Task: estimate the HISS result for fcc elemental rhodium ((110) biaxial strain, ε = -1%).
Answer: calculated bandgap 0.00 eV
In experiments on unstrained Rh (Fm-3m), the band gap is 0 eV (a metal, no gap).

Task: estimate the MS2 result for rhombohedral In2NAs (R3m, #160).
Answer: calculated bandgap 0.00 eV

Task: estimate the DFT (LDA) result for tetragonal Fe4PdPtB4 (P4/m, #83) (in the ferromagnetic phase).
Answer: calculated bandgap 0.00 eV

Task: estimate the DFT-PBEsol result for HgCdZnSe3 (Imm2) (remark: doubtful: the gap is so narrow that the bands may be crossed or inverted).
Answer: calculated bandgap 0.04 eV